Computed values

Compound & Symmetry & System & experiment & Method & Remark & Result \\
\hline
trigonal CdZnO2 & P3m1 & (11-20) surface plane, 16.8 Å film & - & r²SCAN & - & electron affinity χ 4.85 eV \\
trigonal TiSnS2Se2 & P3m1 & bismuth-on-tin substitution, 1 in 4 & - & optB88-vdW & doubtful: it includes the strain energy of another functional's geometry & energy of substitution 1.05 eV \\
Zn2CdHgS4 & P-42m & - & - & PBEsol0 & doubtful: it includes the strain energy of another functional's geometry & energy of mixing ΔE_mix (reference states: CdHg3S4 and Zn3CdS4, both in space group P-43m) 4.518 meV/atom \\
trigonal InAlPSb & P3m1 & - & - & GGA-PBE & - & cell volume per atom 27.8 A^3/atom \\
rhombohedral Al2NP & R3m & indium-on-aluminum substitution (4-fold site), 1 in 14 & - & PBEsol+D3 & - & calculated HOMO-LUMO energy gap ΔE_HL 0.000 eV \\
Mg2SnS3 & Immm & neutral Sn vacancy, 30-atom cell, from the pure elements & - & r²SCAN & - & energy of formation -0.31 eV \\
rhombohedral InAlO3 & R32 & - & - & GGA-PBEsol & - & calculated energy gap 2.47 eV \\
trigonal Tl2TiF6 & P-3m1 & (11-20) surface plane, 8.8 Å film & - & GGA-PBEsol & - & IP 7.66 eV \\
KAlMo2O8 & P-3m1 & - & - & HSE06@PBE & - & calculated direct band gap 5.670 eV \\
orthorhombic TiMo & Cmmm & (0 1 0) surface plane, 13.9 Å film & - & LDA & - & calculated energy gap 0.00 eV \\
tetragonal CoNiSi4 & P4/nmm & arsenic-on-silicon substitution (next to 4 Co), 1 in 32 & - & LDA & - & near-Fermi-level density of states (DOS, window half-width ≈ 0.4 eV) 0.190 states/eV per atom \\
tetragonal Ba3ZrSn2O9 & P4/mmm & nitrogen-on-oxygen substitution (site 1 of 4), 1 in 18 & - & GGA-PBEsol & - & calculated widest gap in the density of states around E_F 0.470 eV; calculated HOMO-LUMO energy gap ΔE_HL 0.000 eV \\
orthorhombic chromium monoboride & - & (0 0 1) surface plane, 5.8 Å film & CrB (Cmcm): work function 3.03 eV (298 K) & GGA-PBEsol & doubtful & E_vac − E_F 4.68 eV \\
cubic lanthanum oxide fluoride (LaOF) & F-43m & (1 1 0) surface plane, 10.2 Å film & - & SevenNet-0+D3(BJ) (machine-learned potential) & - & surface energy σ 0.91 J m⁻² \\
orthorhombic GeS & Pnma & sheet, 4 layers & GeS (Pnma): electron affinity 4.11 eV (photoemission ionisation energy minus band gap) & rVV10 & - & electron affinity χ 3.65 eV \\
CuPt-ordered In2AsSb & - & (11-20) surface plane, 4.5 Å film & - & PBE+D3(BJ) & - & IP 4.78 eV \\